HSE06@PBE gives the (0001) surface of layered hexagonal AlN (P63/mmc) (14.6 Å film) an electron affinity (EA) of 1.68 eV. When AlN (phase not stated) is measured, the electron affinity is 1.9 eV (clean surface, approximate).

GGA-PBEsol gives a C atom occupying a P lattice site (C_P) (next to 6 Al) in ScAl2P3 (P-6m2) (1 in 12) a density of states N(E) averaged over approximately E_F ± 0.4 eV of 0.309 states/eV per atom.

PET-OMat-S+D3(BJ) (machine-learned potential) gives Zr substituting for Bi (site 1 of 3) in Bi3SbTe6 (Cm) (1 in 9) a substitutional energy of -1.31 eV.

r²SCAN gives the (111) facet of Ca2OsH6 (Fm-3m) (16.5 Å film) a computed band-gap energy of 3.10 eV.

GGA-PBEsol gives InAlN2 (P3m1) a computed band-gap energy of 0.95 eV. In experiments on Al0.5In0.5N (alloy, wurtzite, P63mc), the optical gap is 2.56 eV (film, sputtered on sapphire, degenerate n-type 10^20-10^21 cm-3, Burstein-Moss shifted).

DFT-LDA predicts that a Si atom occupying a Sb lattice site (Si_Sb) in pyrargyrite Ag3SbS3 (R3c) (1 in 4) has a computed energy of the lowest unoccupied state relative to the highest occupied state of 0.000 eV.

r²SCAN predicts that Ag on a lattice site (Ag_Fe) in α-Fe (1 in 32) has a density of states N(E) averaged over approximately E_F ± 0.4 eV of 0.705 states/eV per atom, a spin polarisation of the electronic states near the Fermi level of -62.97 % and a highest spin moment of any atom of 2.769 Bohr magnetons.

r²SCAN predicts that a neutral Al vacancy (V_Al) (11-fold site) in Pt2Al3 (P-3m1) (under -0.8% of biaxial strain in the (0001) plane, 45-atom cell, Al-rich) (remark: doubtful: it includes the strain energy of another functional's geometry) has a defect formation enthalpy ΔH_f of 2.82 eV.

GGA-PBE predicts that a neutral S-on-Sn antisite (next to 5 S and 1 Se) in TiSn3S6Se2 (Cm) (24-atom cell, from the pure elements) has a defect formation enthalpy ΔH_f of 2.42 eV.

GGA-PBEsol predicts that the (101) facet of BaCo2As2 (I4/mmm) (11.1 Å film) has a workfunction of 4.09 eV.

GGA-PBEsol predicts that the (001) facet of MoPt2 (Immm) (16.5 Å film) has a computed band-gap energy of 0.00 eV.

PET-OMAD-S (machine-learned potential) gives RuTe2 (Pa-3) an average volume per atom of 21.8 Å^3/atom. Experimentally, it has a volume of 21.75 Å³/atom (diffraction).

GGA-PBE gives the (11-20) surface of ilmenite-type LiTaO3 (R-3) (10.5 Å film) a surface energy of 0.91 J/m².

HSE predicts that a two-dimensional (2D) nanosheet of 2H-SnS2 (P-3m1) (1 layer) has a valence band maximum below the vacuum level of 7.36 eV. As measured, SnS2 (P-3m1) has an ionisation energy of 6.44 eV (single crystal, 300 K, slight surface contamination, possible band bending, XPS).

DFT-LDA predicts that the (010) surface of Pt2AuAg (C2/m) (5.6 Å film) has a density of states N(E) averaged over approximately E_F ± 0.2 eV of 0.833 states/eV per atom.

PET-OMat-S (machine-learned potential) predicts that the (100) facet of RuNiSi4 (C2/m) (18.6 Å film) has a surface energy of 1.23 J/m².

HSE06@PBE gives A-type Lu2O3 (P-3m1) a computed band-gap energy of 5.83 eV. Experiment gives Lu2O3 (cubic, Ia-3) a band gap of 5.8 eV.

GGA-PBEsol predicts that YScAlN3 (P3m1) has an average volume per atom of 11.2 Å^3/atom.

r²SCAN predicts that Ca3Ag (Pm-3m) has an average volume per atom of 32.2 Å^3/atom.

r²SCAN gives neutral Cd on the Sn site (Cd_Sn) in CdSnF6 (R-3) (under +1.2% of biaxial strain in the (0001) plane, 32-atom cell) (remark: doubtful) a total magnetic moment per cell of 2 Bohr magnetons.

vdW-DF-C09 predicts that the (110) surface of V (Im-3m) (8.4 Å film) has a density of states N(E) averaged over approximately E_F ± 0.2 eV of 1.597 states/eV per atom.

PBEsol0 gives Zn4Se3S (P-43m) a computed band-gap energy of 2.93 eV.

GGA-PBEsol gives K2BiNbO6 (Fm-3m) an electron effective mass m* of 0.26 m_0.

DFT-LDA gives a two-dimensional (2D) nanosheet of SnBiSbS4 (R3m) (1 layer) (remark: doubtful) an electron affinity (EA) of 5.19 eV.

MACE-MPA-0+D3(BJ) (machine-learned potential) gives HfOS (P213) an average volume per atom of 14.9 Å^3/atom.

DFT-LDA gives neutral Sb on the In site (Sb_In) in CuAu-ordered InGaSb2 (32-atom cell, from the pure elements) (remark: doubtful: it includes the strain energy of another functional's geometry) a defect formation enthalpy ΔH_f of 1.33 eV.

revTPSS predicts that V substituting for Ge in Li4GeO4 (Cmcm) (1 in 4) has a total magnetic moment per cell of 1 Bohr magnetons and a highest spin moment of any atom of 0.865 Bohr magnetons.

GGA-PBE gives the (11-20) facet of hexagonal CsMgCl3 (14.9 Å film) an electron affinity (EA) of 2.08 eV.

WC gives the (010) facet of B27 TiSi (3.6 Å film) (remark: doubtful: it includes the strain energy of another functional's geometry) a surface energy of 2.25 J/m².

GGA-PBE gives the (110) facet of zinc blende AlP (9.7 Å film) an electron affinity (EA) of 4.66 eV.

PBE+rVV10L predicts that ZrSnS2Se2 (P2/m) (remark: doubtful) has a density of states N(E) averaged over approximately E_F ± 0.2 eV of 0.157 states/eV per atom.

GGA-PBEsol gives the (001) facet of HfTiO4 (P2/c) (5.1 Å film) a computed band-gap energy of 2.93 eV. When HfTiO4 (orthorhombic, Pbcn) is measured, the optical gap is 3.42 eV (film, annealed, indirect allowed transition, XPS Hf:Ti 0.38:0.62, optical absorption).